Calculated properties

Within WC, TiNi (#187) is found to have a density of states within about 0.2 eV of the Fermi level of 1.351 states/eV per atom and a mean Fermi velocity of 2.188 10⁵ m/s.
Within PBE+SOC, Ag3In3BiSb (#25) (remark: doubtful: the k-mesh, or the interpolation on it, may be too coarse) is found to have a density of states within about 0.2 eV of the Fermi level of 0.389 states/eV per atom.
Within PBE, Ru3Pt (#187) is found to have a density of states within about 0.2 eV of the Fermi level of 1.047 states/eV per atom.
Within PBE, L10 NiCu (#123) (-0.8% equibiaxial strain in (001)) (remark: doubtful) is found to have a density of states within about 0.2 eV of the Fermi level of 1.117 states/eV per atom.
MnBi (#194) was studied in AM05, where its density of states within about 0.2 eV of the Fermi level equals 0.491 states/eV per atom, its mean Fermi velocity equals 5.340 10⁵ m/s, its spin polarisation near the Fermi level equals 2.18 % and its largest spin moment on one atom equals 3.415 μB. Experimentally, it has an ordered moment of 4.18 μB (for Mn, 10 K, neutron powder diffraction).
NbTi3C4 (Pmmm) (+2.4% biaxial strain in the (001) plane) was studied in r2SCAN+rVV10 (remark: doubtful: the k-mesh, or the interpolation on it, may be too coarse), where its density of states within about 0.2 eV of the Fermi level equals 0.234 states/eV per atom.
Within PBE, Mn3IrN (#221) (remark: doubtful) is found to have a density of states within about 0.2 eV of the Fermi level of 1.266 states/eV per atom.
Within LDA, NbCoSi (#189) (strained +3.38% in shear between [0001] and [1-100]) is found to have a density of states within about 0.2 eV of the Fermi level of 0.839 states/eV per atom, an energy relative to the unstrained cell of 7.163 meV/atom and a shear stress of 5.293 GPa.
Within r²SCAN, Hf2Ti3N5 (#12) (+1% equibiaxial strain in (001)) is found to have a density of states within about 0.2 eV of the Fermi level of 0.405 states/eV per atom, an energy relative to the unstrained cell of 3.424 meV/atom and a mean in-plane stress, positive in tension of 5.524 GPa.
Within PBEsol, AgZr2 (#139) is found to have a density of states within about 0.2 eV of the Fermi level of 0.645 states/eV per atom and a mean Fermi velocity of 4.174 10⁵ m/s.
A sheet of In2Te3 (+1% biaxial strain in its plane) was studied in SCAN, where its density of states within about 0.2 eV of the Fermi level equals 0.328 states/eV per atom.
Within PBEsol, TlBi (#221) is found to have a density of states within about 0.2 eV of the Fermi level of 0.596 states/eV per atom.